S2O3Cl3 (space group C2); r2SCAN+D4; calculated band gap: 2.54 eV
NaSe (space group P-62m); HSE06; calculated band gap: 0.87 eV
Lu2TeO6 (space group P21212); DD-r2SCANH with spin-orbit coupling; calculated band gap: 6.44 eV
chalcopyrite CuGaSe2; r2SCANh; calculated band gap: 1.27 eV [expt.: band gap 1.68 eV (chalcopyrite, 300 K)]
wolframite-type GaTaO4 (space group P2/c); DD-RSH-CAM with spin-orbit coupling; calculated band gap: 6.41 eV [expt.: band gap 4.61 eV (powder, diffuse reflectance)]
Tl2MnCl6 (space group Fm-3m); r²SCAN; calculated band gap: 1.34 eV
Cu2MoSe4 (space group I-42m); HSE06; calculated band gap: 1.53 eV
SrTa2O6 (space group P-31m); HSE06; calculated band gap: 6.06 eV [expt.: SrTa2O6 (phase not stated): band gap 4.4 eV (powder)]
Li3Ni4O8 (space group P-1); r2SCAN+U; calculated band gap: 0.36 eV
Sr2C3ON4(CO3) (space group P1); r2SCAN+rVV10; calculated band gap: 2.43 eV
Sr2GaNbO6 (space group I4/m); GW (G0W0@r2SCAN); calculated band gap: 5.42 eV [expt.: band gap 3.8 eV (powder, diffuse reflectance)]
half-Heusler LiInSn (space group F-43m); HSE06 with spin-orbit coupling; calculated band gap: 0.00 eV
Sr3CdTa8O24 (space group P-31m); HSE06; calculated band gap: 5.59 eV
KFeMo2O8 (space group P-3m1); r2SCAN+U; calculated band gap: 2.68 eV
KCrUO6 (space group P21/c); r2SCAN+U; calculated band gap: 1.93 eV
BaTiS3 (space group P63mc); DD-r2SCANH with spin-orbit coupling; calculated band gap: 0.66 eV [expt.: BaTiS3 (hexagonal room-temperature phase, P63cm): band gap 0.3 eV (300 K, scanning tunnelling spectroscopy)]